First-principles data

TaGeNi$_{12}$Ga$_{2}$ (I4/mmm, no. 139) by MACE-MPA-0 (machine-learned potential) => G$_{VRH}$ 85.29 GPa, Hill-averaged Young's modulus 222.3 GPa, elastic constant C$_{11}$ 319.7 GPa, elastic constant C$_{12}$ 91.70 GPa, elastic constant C$_{13}$ 153.7 GPa, elastic constant C$_{33}$ 257.1 GPa
TaTiCu (P4/nmm, no. 129) by PET-OMat-S (machine-learned potential) (remark: without LO-TO splitting) => maximum zone-center phonon frequency (no LO-TO splitting) 266 cm-1
Cs3AlF6 (I4/mmm) by HSE06 hybrid DFT => ΔH$_{f}$ -3.2 eV atom⁻¹
Ba$_{2}$HfGeO$_{6}$ (P4/mmm, no. 123), -1% axial strain in the [100] direction by DFT (PBEsol) => average volume per atom 13 Å³ per atom
Sb2O3 (P21/m), at 6 GPa by PET-OMat-S+D3(BJ) (machine-learned potential) => average volume per atom 15 Å³ per atom; vs experiment: Sb2O3 (Fd-3m) at ambient pressure: volume = 17.34 Å³/atom (diffraction)
SnCd$_{3}$Se$_{4}$ (I4/mmm, no. 139), -3% (001) biaxial strain, out-of-plane dimension fixed by DFT (PBEsol) => density of states within about 0.2 eV of the Fermi energy 0.189 states/eV per atom, energy difference ΔE with respect to the unstrained lattice 24.14 meV atom⁻¹, avg. in-plane stress (+ = tension) -5.854 GPa
LiGeNO (Pmmn, no. 59) by r2SCAN meta-GGA => ΔH$_{f}$ -1.2 eV atom⁻¹
C$_{6}$H$_{3}$I$_{3}$ (P2$_{1}$2$_{1}$2$_{1}$, no. 19), pressurized to 4.5 GPa by rVV10 (remark: doubtful: two programs disagree under rVV10) => electron effective mass m* 1.11 m_e
ScPt$_{5}$P (P4/mmm, no. 123) by HSE06 hybrid DFT => lowest optical phonon frequency at Γ (imaginary shown as negative) 75.81 cm-1
UNi$_{2}$Ge$_{2}$ (I4/mmm, no. 139) by PET-OMat-S (machine-learned potential) => average volume per atom 16 Å³ per atom; vs experiment: volume = 15.96 Å³/atom (diffraction)
CdGeTeO$_{6}$ (P312, no. 149) by DFT (PBEsol) => G$_{VRH}$ 56.05 GPa, Hill-averaged Young's modulus 147.2 GPa, elastic constant C$_{11}$ 286.1 GPa, elastic constant C$_{12}$ 136.2 GPa, elastic constant C$_{13}$ 72.07 GPa
As$_{4}$Te$_{3}$ (R$\bar{3}$m, no. 166), (0001) in-plane biaxial strain of +0.8% by DFT (PBEsol) => average volume per atom 25 Å³ per atom
RuPt3Ni4Ge4 (P3m1) by DFT (PBEsol) => theoretical bandgap energy 0.0 eV
Ba2Li6In (P-3m1), +1.5% uniaxial strain along [0001] by r2SCAN meta-GGA => average volume per atom 30 Å³ per atom
CsNaLiNiO$_{2}$ (I$\bar{4}$m2, no. 119) by AM05 => total magnetic moment per atom 0.2 Bohr magnetons per atom
V$_{6}$SnSb (Pm$\bar{3}$, no. 200) by HSE06 hybrid DFT (remark: without LO-TO splitting) => maximum zone-center phonon frequency (no LO-TO splitting) 277 cm-1
Ba3BiAs4 (Immm), +2.25% uniaxial strain along [001], other dimensions held by HISS => energy difference ΔE with respect to the unstrained lattice 3.685 meV atom⁻¹, uniaxial stress (tension positive) 1.544 GPa
HgGaSe2 (I4/mcm), at 6 GPa by GAM => average volume per atom 24 Å³ per atom
GeSe$_{2}$ (I$\bar{4}$2d, no. 122), (001) in-plane biaxial strain of +0.8% by rVV10 (remark: doubtful: it relaxed to a cell whose proportions differ from the given one's by over 8%) => electron effective mass m* 0.51 m_e
BeHgSiSe$_{4}$ (I$\bar{4}$, no. 82), constrained to the BeHgGeSe$_{4}$ lattice by HSE06 hybrid DFT => theoretical bandgap energy 2.1 eV
LaCu$_{2}$Ga$_{2}$ (P4/nmm, no. 129), constrained to the LaIr$_{2}$Ga$_{2}$ lattice by DFT (PBEsol) => theoretical bandgap energy 0.0 eV
Ta$_{2}$Co$_{7}$ (C2/m, no. 12) by HSEsol => total magnetic moment per atom 1.3 Bohr magnetons per atom
Nb$_{2}$As$_{2}$P (Cm, no. 8) by r2SCAN meta-GGA => density of states within about 0.2 eV of the Fermi energy 0.629 states/eV per atom
C$_{5}$H$_{4}$I$_{2}$OS$_{2}$ (C2/c, no. 15) by r²SCAN+D3(BJ)-ATM => theoretical bandgap energy 2.2 eV
SrZrN$_{2}$ (I$\bar{4}$2d, no. 122), pressurized to 4.5 GPa by DFT (PBEsol) => theoretical bandgap energy 2.2 eV
CdHg$_{4}$Se$_{3}$Te$_{2}$ (Cm, no. 8) by AM05 => average volume per atom 31 Å³ per atom
La$_{3}$Mn$_{2}$N$_{3}$P$_{2}$ (I4/mmm, no. 139) by r2SCAN meta-GGA => total magnetic moment per atom 0.4 Bohr magnetons per atom
Rb$_{4}$NaInLi$_{2}$Te$_{4}$ (I$\bar{4}$2m, no. 121) by r2SCAN meta-GGA (remark: without LO-TO splitting) => maximum zone-center phonon frequency (no LO-TO splitting) 228 cm-1
PtAgCuAl (Pmmm, no. 47), (001) in-plane biaxial strain of -0.8% by DFT-LDA => average volume per atom 14 Å³ per atom
Au5Ag4Bi (P3m1) by HSE06 hybrid DFT => density of states within about 0.2 eV of the Fermi energy 0.238 states/eV per atom
Cu2ZnGeS4 (Ama2) by PET-OMat-S (machine-learned potential) => S-wave velocity of the polycrystalline material 2.845 km s⁻¹, θ$_{D}$^el 354.2 K; vs experiment: Cu2ZnGeS4 (I-42m): Debye temperature = 340 K (polycrystal, from elastic constants, from ultrasonic pulse-echo speeds of sound)
V$_{5}$MnCo$_{4}$ (P4/mmm, no. 123) by DFT (PBEsol) => density of states within about 0.2 eV of the Fermi energy 0.984 states/eV per atom, spin polarization P close to the Fermi level 60.13 %, G$_{VRH}$ 81.04 GPa, Hill-averaged Young's modulus 217.9 GPa, elastic constant C$_{11}$ 321.5 GPa, elastic constant C$_{12}$ 183.9 GPa